Computed values

According to HSE06 hybrid DFT, ordered K<sub>0.5</sub>Na<sub>0.5</sub>Cl (space group I4<sub>1</sub>/amd) has a theoretical smallest direct gap of 6.45 eV.
At the HSE06 hybrid DFT level, CaHSBr (space group P6<sub>3</sub>mc) shows a theoretical smallest direct gap of 5.34 eV.
According to HSE06 hybrid DFT, Rb3Ag3Bi2 (space group R-3m) has a theoretical smallest direct gap of 1.80 eV.
In experiments on MgGeP2 (sphalerite, F-43m), the band gap is 2.0 eV. At the HSE06 hybrid DFT level, chalcopyrite magnesium germanium phosphide shows a theoretical smallest direct gap of 2.10 eV.
According to HSE06 hybrid DFT, cation-ordered rock-salt lithium orthoniobate has a theoretical smallest direct gap of 5.65 eV, a crystal density of 4.00 g cm⁻³ and a ΔE vs. competing phases of -31 meV/atom.
Experimentally, BaAl2O(BO3)2 (R32) has an optical gap of 6.19 eV. According to r2SCAN meta-GGA, BaAl<sub>2</sub>O(BO<sub>3</sub>)<sub>2</sub> (space group Cm) has a theoretical smallest direct gap of 5.31 eV.
At the DFT (PBE) level, Ag(BF<sub>4</sub>)F (space group P4/n) shows a theoretical smallest direct gap of 0.26 eV.
In experiments on Cu2HgI4 (I-42m), the band gap is 1.96 eV (film, optical measurement). According to HSE06 hybrid DFT, β-copper(I) tetraiodomercurate(II) (space group I-42m) has a theoretical smallest direct gap of 1.78 eV and a theoretical band gap with SOC of 1.53 eV.
In experiments on MoO3 (orthorhombic alpha-MoO3, Pnma), the smallest direct gap is 3.2 eV (nanostructure, diffuse reflectance spectroscopy). According to r2SCAN+rVV10, molybdenum trioxide (space group P1) (non-spin-polarized) has a theoretical smallest direct gap of 1.02 eV.
At the HSE06 hybrid DFT level, Ba<sub>4</sub>OTe<sub>3</sub> (space group P4/nmm) shows a theoretical smallest direct gap of 2.44 eV.
According to r2SCANh, CsNaGeF<sub>6</sub> (space group P6<sub>3</sub>mc) has a theoretical smallest direct gap of 8.32 eV, a crystal density of 3.60 g cm⁻³ and a ΔE vs. competing phases of 40 meV/atom.
At the r2SCANh level, TlAcSe<sub>2</sub> (space group I4<sub>1</sub>/amd) shows a theoretical smallest direct gap of 2.44 eV, a crystal density of 7.26 g cm⁻³ and a ΔE vs. competing phases of 35 meV/atom.